{"formula": "TaVN2", "sg": "Imm2, no. 44", "xc": "MACE-MPA-0 (machine-learned potential)", "bulk modulus B [GPa]": 315}
{"formula": "(11-20)-oriented TaPbSe2 surface", "sg": "P-6m2, no. 187", "case": "8.5 Å thick", "xc": "PBE", "WF [eV]": 4.04}
{"formula": "SnSi5C6", "sg": "P3m1, no. 156", "case": "neutral lithium interstitial (Li_i), supercell size: 48 atoms", "xc": "PBEsol", "remark": "doubtful", "net spin magnetic moment per cell [μ_B]": 0.105, "maximum local spin moment [μ_B]": 0.002}
{"formula": "RbKAl2F8", "sg": "Cmmm", "xc": "PET-MAD-S 1.6 (machine-learned potential)", "formation energy [eV atom⁻¹]": -3.67}
{"formula": "TiMoCoAu", "sg": "P4mm", "xc": "PBE", "remark": "without LO-TO splitting", "highest phonon wavenumber at q = 0 (without LO–TO splitting) [cm-1]": 262}
{"formula": "PdNiGeSi", "sg": "Pmn2_1, no. 31", "xc": "PBE", "lowest zone-centre optic mode frequency (negative when imaginary) [cm-1]": 94.21}
{"formula": "Bi2GeO5", "sg": "Cmc21", "case": "neutral O vacancy (1-fold site), 32-atom cell", "xc": "r2SCAN", "mean outward displacement of first-shell atoms from the defect site [Å]": -0.207, "maximum atomic displacement in the host lattice [Å]": 0.223}
{"formula": "GaAlO3", "sg": "R32", "case": "Ge substituting for Ga, 1 in 8", "xc": "PBEsol", "net spin magnetic moment per cell [μ_B]": 0.925, "maximum local spin moment [μ_B]": 0.309}
{"formula": "GeSiCSn", "sg": "P6_3mc, no. 186", "case": "neutral antisite silicon on the tin sublattice (Si_Sn), 32-atom supercell, referenced to the pure elements", "xc": "PET-MAD-S 1.6 (machine-learned potential)", "defect formation enthalpy ΔHf [eV]": 0.08}
{"formula": "(0 0 1)-oriented cadmium metastannate surface", "sg": "C2/m, no. 12", "case": "21.6 Å thick", "xc": "PBE", "ionisation energy [eV]": 7.15}
{"formula": "Sn2SSe2Te", "sg": "P3m1, no. 156", "case": "neutral missing sulfur atom (V_S), supercell size: 24 atoms", "xc": "PBE+D3(BJ)", "mean outward displacement of first-shell atoms from the defect site [Å]": -0.372, "maximum atomic displacement in the host lattice [Å]": 1.502}
{"formula": "WMo3SSe7", "sg": "P3m1, no. 156", "case": "tantalum-for-molybdenum substitution (Ta_Mo) (site 1 of 3), site fraction 1/9", "xc": "PBEsol", "remark": "doubtful", "net spin magnetic moment per cell [μ_B]": 0.168, "maximum local spin moment [μ_B]": 0.042}
{"formula": "tantalum pentoxide", "sg": "Cmmm, no. 65", "xc": "PBE", "calculated electronic band gap [eV]": 2.20, "expt.": "Ta2O5 (phase not stated): band gap = 3.9 eV"}
{"formula": "ScAl2InO6", "sg": "R3", "case": "neutral In-on-Sc antisite, 40-atom cell, from the pure elements", "xc": "PBEsol", "defect formation enthalpy ΔHf [eV]": 5.07}
{"formula": "Ga2LuScO6", "sg": "Cm", "xc": "PBEsol", "E_mix (ref. GaLuO3 and GaScO3, both Cm) [meV/atom]": -12.23}
{"formula": "(0 1 0)-oriented α-CV2 surface", "case": "8.5 Å thick", "xc": "PBEsol", "density of states N(E) averaged over approximately EF ± 0.2 eV [states/eV per atom]": 0.819}
{"formula": "hexagonal magnesium diboride", "xc": "PBE+D3(BJ)", "remark": "doubtful: it includes the strain energy of another functional's geometry", "formation energy [eV atom⁻¹]": -0.17, "expt.": "formation enthalpy = -13.3 kcal/mol (298 K)"}
{"formula": "(1 1 1)-oriented silver surface", "case": "11.7 Å thick", "xc": "PBE+D3(BJ)", "surface energy [J/m²]": 1.31, "expt.": "Ag (Fm-3m): mean surface energy = 1.14 J/m²"}
{"formula": "(11-20)-oriented ordered In0.5Ga0.5Sb surface", "sg": "P3m1, no. 156", "case": "6.7 Å thick", "xc": "PBEsol", "ionisation energy [eV]": 4.92}
{"formula": "potassium tetrachloropalladate(II)", "sg": "P4/mmm, no. 123", "case": "neutral missing chlorine atom (V_Cl), supercell size: 28 atoms", "xc": "PBE0@PBE", "remark": "doubtful", "calculated maximum gap around the Fermi energy [eV]": 2.559, "expt.": "undoped K2PdCl4 (P4/mmm): optical gap = 1.83 eV (single crystal, 8 K, optical absorption)"}
{"formula": "GeSi4C4Sn", "sg": "P3m1, no. 156", "xc": "PBE", "density of states N(E) averaged over approximately EF ± 0.4 eV [states/eV per atom]": 0.144}
{"formula": "potassium chloride", "case": "oxygen-for-chlorine substitution (O_Cl), site fraction 1/16", "xc": "B3LYP", "remark": "doubtful", "calculated maximum gap around the Fermi energy [eV]": 3.493, "expt.": "undoped KCl (NaCl structure, Fm-3m): band gap = 8.5 eV (approximate value)"}
{"formula": "(0 1 0)-oriented TaNbO5 surface", "sg": "Cm, no. 8", "case": "5.8 Å thick", "xc": "PBE0@PBE", "ionisation energy [eV]": 7.83}
{"formula": "alpha-quartz germanium dioxide", "sg": "P3_221, no. 154", "xc": "r2SCAN", "remark": "doubtful: it includes the strain energy of another functional's geometry", "formation energy [eV atom⁻¹]": -1.72, "expt.": "formation enthalpy = -551 kJ/mol (hexagonal, 298 K)"}
{"formula": "MgCdI4", "sg": "C2/m", "case": "sheet, 4 layers", "xc": "PBE0@PBE", "calculated electronic band gap [eV]": 3.92}
{"formula": "iron monoboride", "sg": "Pnma, no. 62", "xc": "PBE", "net spin moment [μ_B/atom]": 0.56, "expt.": "saturation moment per atom = 0.56 μB (FeB type, bulk magnetic measurements)"}
{"formula": "NaLiTa2O6", "sg": "R3, no. 146", "xc": "RPBE", "remark": "doubtful: it relaxed to a cell whose proportions differ from the given one's by over 8%", "average volume per atom [Å³ per atom]": 13.6}
{"formula": "WVS4", "sg": "Amm2", "case": "under -3% of biaxial strain in the (10-10) plane", "xc": "PBE+D3(BJ)", "density of states N(E) averaged over approximately EF ± 0.4 eV [states/eV per atom]": 0.330, "spin polarisation of the electronic states near the Fermi level [%]": -15.72, "maximum local spin moment [μ_B]": 0.472}
{"formula": "(1 1 0)-oriented B2 NiMn surface", "sg": "Pm-3m, no. 221", "case": "16.3 Å thick", "xc": "WC", "WF [eV]": 4.49}
{"formula": "ordered Al0.75Ga0.25N", "sg": "Pm-3m, no. 221", "xc": "HSE06", "calculated maximum gap around the Fermi energy [eV]": 3.285, "calculated HOMO-LUMO gap [eV]": 3.285, "expt.": "Al0.75Ga0.25N (alloy, wurtzite, P63mc): band gap = 5.25 eV (film, 300 K, deep-UV photoluminescence)"}
{"formula": "(1 0 0)-oriented lithium iron arsenide surface", "sg": "P4/nmm, no. 129", "case": "5.6 Å thick", "xc": "r2SCAN+rVV10", "remark": "doubtful", "density of states N(E) averaged over approximately EF ± 0.2 eV [states/eV per atom]": 0.863}
{"formula": "tetragonal rutile vanadium dioxide", "case": "neutral missing vanadium atom (Va_V), supercell size: 24 atoms", "xc": "PBEsol", "remark": "doubtful", "net spin magnetic moment per cell [μ_B]": 0.995}